DFT results

We ran DFT (PBE) on La2ScAl3O9 (P-3m1) and found that its lowest optical phonon frequency at Γ (imaginary shown as negative) is -256.4 cm⁻¹.
When GaP (R3̄m) ((112̄0) biaxial strain, ε = +1%) is calculated with DFT (PBEsol), the atomic volume is 20.5 A^3/atom. When unstrained GaP (F-43m) is measured, the volume is 20.24 Å³/atom (diffraction).
We ran PBE+D3(BJ) on 1T-HfSe2 (P-3m1) and found that its static εr is 43.0. Experiment gives HfSe2 (P-3m1) a static permittivity of 38.2 (CdI2 type, in the basal plane, 298 K, from oscillator fit to reflectance, infrared reflectance).
When LaSm (Pm3̄m) is calculated with DFT (PBE), the net magnetization is 3.41 μB/atom.
We ran PET-OMat-S (machine-learned potential) on Na₆STeCl₂ (C2) and found that its formation enthalpy is -1.28 eV per atom.
We ran DFT (r2SCAN) on rutile GeO2 (P42/mnm) (at 6 GPa) and found that its mh* (harmonic average over directions) is 1.270 mₑ.
When Mo₂Ti₂ZrN₅ (C2/m) is calculated with LDA (VWN), the calculated VBM–CBM gap is 0.00 eV.
When a nanosheet of Sc₂PbTe₄ is calculated with DFT (PBEsol), the VBM depth below vacuum is 5.35 eV.